Computed values

Within DFT (PBEsol), the (0001) surface of WSiGe in P3212 (11.1 Å film) is found to have a calculated band gap of 0.00 eV.
A sheet of epsilon-MoO3 (2-layer stack) was studied in GLLB-SC, where its calculated band gap equals 3.25 eV. Experiment gives bulk MoO3 (Pnma) a band gap of 2.8 eV (powder, diffuse reflectance).